crystal	symmetry	system	theory	remark	result	lab value
Ag3Cu2	P4mm	-	DFT-LDA	-	electronic density of states near the Fermi level (within about 0.2 eV) 0.299 states/eV per atom	-
NaCl-type GdBi	-	-	SOGGA	doubtful: the average over energy may be far from the value at the Fermi level itself, and can even change the other way	electronic density of states near the Fermi level (within about 0.2 eV) 0.177 states/eV per atom; spin polarization ratio near the Fermi energy -0.63 %	-
La4 Sr1 Te5	I4/mmm	-	BEEF-vdW	-	electronic density of states near the Fermi level (within about 0.2 eV) 0.752 states/eV per atom	-
Pd2 Sn1 U2	P4/mbm	-	GGA-PBEsol	-	electronic density of states near the Fermi level (within about 0.2 eV) 2.995 states/eV per atom; spin polarization ratio near the Fermi energy 76.07 %; largest single-site spin moment (m$_{max}$) 1.961 μB	ordered moment = 2 μB (for U, 10 K, neutron diffraction)
Pd5 Rh1(110) slab	P4/mmm	7.7 Å film	TASK	doubtful	electronic density of states near the Fermi level (within about 0.2 eV) 1.879 states/eV per atom	-
AgCuIn2Bi2	F222	(110) surface, 4.8 Å film	GGA-PBEsol	-	electronic density of states near the Fermi level (within about 0.2 eV) 0.282 states/eV per atom	-
YPdNiIn	-	(110) film, about 9 Å thick, with Pb for the outermost In	HISS+SOC	-	electronic density of states near the Fermi level (within about 0.2 eV) 0.446 states/eV per atom	-
Pd6 Sb2 Si1(10$\bar{1}$0) slab	P$\bar{6}$2m	12.1 Å film	GGA-PBEsol	-	electronic density of states near the Fermi level (within about 0.2 eV) 0.220 states/eV per atom	-
Co2 Ga4 Ir1 Ni1(11$\bar{2}$0) slab	R$\bar{3}$m	8.2 Å film	HSE06 hybrid DFT	doubtful: the cells may be in different spin or electronic states, so their differences needn't come from the stated change	electronic density of states near the Fermi level (within about 0.2 eV) 0.235 states/eV per atom; spin polarization ratio near the Fermi energy -14.61 %	-
Pt1 Rh1 W1(110) slab	I4mm	11.7 Å film	GGA-PBEsol	-	electronic density of states near the Fermi level (within about 0.2 eV) 0.918 states/eV per atom	-
Ir2 Ru1 Y4	R$\bar{3}$m	-	HSEsol	-	electronic density of states near the Fermi level (within about 0.2 eV) 0.404 states/eV per atom	-
Nb1 O4 V1(010) slab	Pbcn	17.2 Å film	GGA-PBEsol	-	electronic density of states near the Fermi level (within about 0.2 eV) 0.466 states/eV per atom; spin polarization ratio near the Fermi energy 96.66 %; largest single-site spin moment (m$_{max}$) 1.378 μB	-
Li2CuSn2	I41/amd	(001) surface, 9.6 Å film	SG4	-	electronic density of states near the Fermi level (within about 0.2 eV) 0.521 states/eV per atom	-
VCo3	R-3m	(0001) surface, 13.9 Å film	GGA-PBEsol	doubtful	electronic density of states near the Fermi level (within about 0.2 eV) 1.004 states/eV per atom; spin polarization ratio near the Fermi energy -22.79 %; largest single-site spin moment (m$_{max}$) 1.183 μB	-
Ru2Co2NiSi10	C2/m	(110) surface, 9.1 Å film	r2SCAN meta-GGA	-	electronic density of states near the Fermi level (within about 0.2 eV) 0.367 states/eV per atom	-
Mo1 Si1 Zr1(001) slab	Pnma	12.3 Å film	HSE06 hybrid DFT	-	electronic density of states near the Fermi level (within about 0.2 eV) 0.459 states/eV per atom	-
As5 Sc4 Ti1(110) slab	I4/m	11.9 Å film	vdW-DF-cx	-	electronic density of states near the Fermi level (within about 0.2 eV) 0.322 states/eV per atom	-
Hf4 Mn1 Rh3(110) slab	P4/mmm	4.5 Å film	GGA-PBEsol	-	electronic density of states near the Fermi level (within about 0.2 eV) 0.792 states/eV per atom; spin polarization ratio near the Fermi energy -19.54 %; largest single-site spin moment (m$_{max}$) 2.216 μB	-
Ag4 Ru1 Y5(110) slab	P4/mmm	9.9 Å film	r2SCAN meta-GGA	-	electronic density of states near the Fermi level (within about 0.2 eV) 0.801 states/eV per atom	-
Ba2 Ir1 O4	I4/mmm	-	DFT-LDA	-	electronic density of states near the Fermi level (within about 0.2 eV) 0.547 states/eV per atom	-
ordered W$_{0.6}$Mo$_{0.4}$Ge$_{0.4}$Si$_{1.6}$(110) slab	C2/m	7.8 Å film	HSE06 hybrid DFT	-	electronic density of states near the Fermi level (within about 0.2 eV) 0.296 states/eV per atom	-
D024 TiPt$_3$(0001) slab	-	6.7 Å film	optB86b-vdW	-	electronic density of states near the Fermi level (within about 0.2 eV) 0.711 states/eV per atom	-
Ba1 Ga1 Pd2(100) slab	Pmmn	8.7 Å film	GGA-PBEsol	-	electronic density of states near the Fermi level (within about 0.2 eV) 0.417 states/eV per atom	-
Pd4 W1(001) slab	I4/m	3.8 Å film	DFT-LDA	-	electronic density of states near the Fermi level (within about 0.2 eV) 1.056 states/eV per atom	-